| Crystal | Space group | Case | Theory | Theoretical bandgap energy [eV] | expt. |
|---|---|---|---|---|---|
| trigonal HfNb2VN4 | No. 156 | - | HSE06 | 0.00 | - |
| orthorhombic aluminum tantalate (AlTaO4) | No. 65 | - | HSE06 | 3.44 | - |
| tetragonal ordered Ga0.2Al0.8P | No. 82 | -0.8% isotropic strain within the (001) plane | HSE06 | 2.23 | - |
| brownmillerite Sr2In2O5 | - | under uniaxial strain of +1% in the [001] direction | HISS | 3.04 | - |
| monoclinic HfTeSe4 | No. 12 | - | HSE06+D3(BJ) | 0.89 | - |
| monoclinic FeCo3Pd2 | No. 10 | in the FeCo3Ni2 lattice | optB86b-vdW | 0.00 | - |
| orthorhombic KCuSe | No. 63 | in the KCuS lattice | HSE06 | 2.69 | - |
| KNbO3 | P4mm | -2% uniaxial strain along [001] | DD-r2SCANH | 3.43 | - |
| WNbGe2 | P-6m2 | - | HSE06 | 0.00 | - |
| rhombohedral LuGaCO | No. 166 | - | HSE06 | 1.59 | - |
| Zn2STe | P3m1 | -2.4% biaxial strain in the (11-20) plane | BEEF-vdW | 0.29 | unstrained ZnS0.5Te0.5 (alloy): band gap 2.36 eV |
| monoclinic Ba2YK5S6 | No. 12 | - | HSE06 | 2.16 | - |
| tetragonal BaNi2As2 | No. 139 | - | HSE06 | 0.00 | band gap 0 eV (metallic, no gap) |
| TaNiB | Cmcm | - | optB88-vdW | 0.00 | - |
| tetragonal BeAl2Se4 | No. 82 | - | r2SCANh | 3.46 | - |
| CoAl4 | I4/mmm | +2.25% shear strain between [110] and [001] | r2SCAN | 0.00 | - |
| monoclinic strontium gallium tantalate (Sr2GaTaO6) | No. 12 | - | WC | 4.15 | - |
| trigonal Pb3FeNb2O9 | No. 164 | in the Ba3FeNb2O9 lattice | r2SCAN | 0.00 | - |
| rhombohedral ordered AlAs0.4Sb0.6 | No. 160 | - | HSE12s | 1.10 | - |
| skutterudite iridium triantimonide | - | (111) in-plane biaxial strain of -2.4%, no out-of-plane cell relaxation | sX-LDA | 0.16 | - |
| tetragonal Li2PbGeS4 | No. 121 | - | M06-SX | 3.39 | band gap 2.41 eV |
| trigonal HfMo4Se10 | No. 164 | - | rVV10 | 0.00 | - |
| tetragonal HgP2 | No. 98 | - | HSE06 | 0.00 | - |
| rhombohedral ordered SnCdSe0.5Te1.5 | No. 160 | - | HSE06 | 0.00 | - |
| tetragonal Y2AuCu | No. 123 | - | N12 | 0.00 | - |
| Mg4IrPdGe2 | P-6m2 | - | HSE06 | 0.00 | - |
| monoclinic ordered LiMgIn0.5Ga0.5O3 | No. 5 | - | WC | 2.99 | - |
| Ca4NPTe | Cmcm | on the lattice of Ca4NAsTe | HSE06 | 1.58 | - |
| orthorhombic MoCoRh5Pb | No. 47 | in the MoCoRh5Ga lattice | HSE06 | 0.00 | - |
| monoclinic LaGaSe2 | No. 4 | +2% isotropic strain within the (001) plane | B1WC | 1.29 | - |
| ZnGaPS | R3m | - | DD-RSH-CAM | 3.09 | - |
| orthorhombic Mn3CoB2 | No. 42 | - | PBEsol | 0.00 | - |